First-principles data

monoclinic tantalum oxytriiodide (TaOI₃) [No. 11], (1 0 1̄) face; r²SCAN+rVV10; surface energy per unit area: 0.1 J m-2
tetragonal CaGd₂Al₄SiO₁₂(1 0 0) surface [No. 142]; r²SCAN; surface energy per unit area: 1.7 J m-2
monoclinic GdMg₁₁FeSi₁₁O₃₆ [No. 6]; HSEsol; enthalpy of formation: -2.8 eV/atom
trigonal KSr₂(CN₂)₂ [No. 156]; r²SCAN+rVV10; volume per atom: 22 Å³ per atom
triclinic Mg₂₃CdN₁₆ [No. 1]; r²SCANh; calculated energy gap: 2.6 eV
hexagonal Cs₂Pd₉Ge₂Si₂ [No. 189]; r²SCAN; enthalpy of formation: -0.3 eV/atom
orthorhombic Sc₂HfTiIr₄ [No. 71]; r²SCAN; enthalpy of formation: -1.0 eV/atom
Lu2N [P-6m2]; r²SCAN; crystal density: 10.97 g/cm3; signed distance to the hull of all other phases (positive above): 42 meV atom⁻¹; energy of cohesion: 5.82 eV/atom; D(E_F): 0.33 per eV per atom
tetragonal LiAl₃As₂Se₂ [No. 115]; r²SCAN+rVV10; net magnetic moment μ: 0.0 μ_B/atom
monoclinic LiAc₂NbO₆(1 0 1) surface [No. 14]; r²SCAN; surface energy per unit area: 0.9 J m-2
Cu2O [Pn-3m]; r²SCAN+U+rVV10; volume per atom: 13 Å³ per atom; vs measured: volume 12.97 Å³/atom (diffraction)
orthorhombic BaCuScSe₃(1 3 1) surface [No. 63]; r²SCAN; surface energy per unit area: 0.6 J m-2